Calculated properties

formula; symmetry; system; functional; V/N [Å³ per atom]; experimental value
Pb2O(TeO3); C2/m, No. 12; -; DFT-r2SCAN; 20; -
SiF4; I-43m; -; DFT-r2SCAN; 15; volume = 15.83 Å³/atom (diffraction)
SrCaZn2; Pmmn; -; DFT-r2SCAN; 29; -
NH4FeO2; I-42d, No. 122; -; DFT-r2SCAN; 8; -
(C3NSCl3)2(Cl2); P-1; -; r2SCAN+D4; 20; -
barium thulium ruthenium oxide (Ba2TmRuO6); Fm-3m, No. 225; -; DFT-r2SCAN; 14; -
Mg-Au-Ga compound Mg3Au2Ga4; I4/mmm, No. 139; -; DFT-PBE; 19; -
yttrium scandium oxide (YSc3O6); C2/c, No. 15; -; DFT-PBE; 14; -
NdAg5As2; P4/nmm; -; DFT-r2SCAN; 20; -
PHClF; P-1, No. 2; -; r2SCAN+D4; 19; -
Fe2WO6; Pbcn; -; r2SCAN+rVV10; 10; volume = 10.59 Å³/atom (diffraction)
SiBO3F; P21, No. 4; -; r2SCAN+rVV10; 10; -
Cr(SO4)F; C2/c, No. 15; -; r2SCAN+U; 11; -
Li8Sb2O7; Cm, No. 8; -; DFT-r2SCAN; 12; -
lanthanum manganese copper silicide (LaMnCuSi2); I-4m2, No. 119; -; DFT-r2SCAN; 18; -
Ca-Au-Cd compound CaAuCd; P-62m, No. 189; -; DFT-r2SCAN; 24; -
potassium copper iron iodide (K2CuFeI6); P21/c, No. 14; -; r2SCAN+rVV10; 34; -
Ta4Os7Si6; Im-3m; -; DFT-PBE; 15; -
SrMoF6; Fm-3m; -; DFT-r2SCAN; 21; -
Sc-Ni-Ga compound Sc4Ni5Ga3; Pm, No. 6; -; DFT-PBE; 16; -
osmium molybdenum bromide (OsMoBr6); Pmm2, No. 25; -; r2SCAN+U+rVV10; 28; -
rubidium scandium chloride (Rb2ScCl5); P4/mmm, No. 123; -; r2SCAN+rVV10; 31; -
rubidium beryllium fluoride (Rb2BeF4); Pnma, No. 62; -; r2SCAN+rVV10; 16; volume = 16.21 Å³/atom (diffraction)
cesium tungsten bromide (Cs3W2Br9); R3m, No. 160; -; DFT-r2SCAN; 34; -
Y-Co-Ni compound Y2Co12Ni5; C2/m, No. 12; -; DFT-r2SCAN; 13; -
KPdO2(NO3); P3, No. 143; -; r2SCAN+rVV10; 14; -
C4H6S4; P-1, No. 2; -; r2SCAN+D4; 13; -
sodium chromium titanium oxide (NaCrTiO4); P1, No. 1; -; r2SCAN+U; 12; -
barium vanadium sulfide (Ba3V2S8); R-3m, No. 166; treated as non-magnetic; DFT-PBE; 27; -
barium manganese fluoride (BaMnF6); R-3m, No. 166; -; r2SCAN+U; 14; -
ZrNiGa2; Cmcm; -; DFT-r2SCAN; 15; -
iron chromium bromide (FeCrBr6); Fdd2, No. 43; -; r2SCAN+rVV10; 27; -